First-principles data

Calculations on hexagonal MoRuN2 (P6_3/mmc) with PET-OMat-S (machine-learned potential) yield an atomic volume of 10 Å³ per atom.
Calculations on orthorhombic Ba2LaCu3O7 (La-123) (Pmmm) (-3% biaxial strain in the (001) plane) with DFT-PBEsol yield an atomic volume of 13 Å³ per atom.
Calculations on tetragonal Fe2CoPd (P4mm) with MACE-MPA-0 (machine-learned potential) yield an atomic volume of 13 Å³ per atom.
With DFT-PBEsol, we obtain for Tl2MnGeTe4 (I-42m) (+2.4% biaxial strain in the (001) plane) an atomic volume of 30 Å³ per atom. Experiment gives unstrained Tl2MnGeTe4 (I-42m) a volume of 30.70 Å³/atom (175 K, diffraction).
With PET-OMat-S (machine-learned potential), we obtain for Au2P3 (C2/m) (at 4.5 GPa) an atomic volume of 18 Å³ per atom. In experiments on Au2P3 (C2/m) at ambient pressure, the volume is 18.77 Å³/atom (diffraction).
Calculations on O3-NaScO2 with DFT-PBE yield an atomic volume of 12 Å³ per atom. When it is measured, the volume is 11.77 Å³/atom (diffraction).
With PBE+D3(BJ), we obtain for hexagonal WSSe (P-6m2) an atomic volume of 19 Å³ per atom.
With DFT-PBEsol, we obtain for monoclinic NaCrO2 (sodium chromite) (C2/m) (at 8 GPa) an atomic volume of 9 Å³ per atom.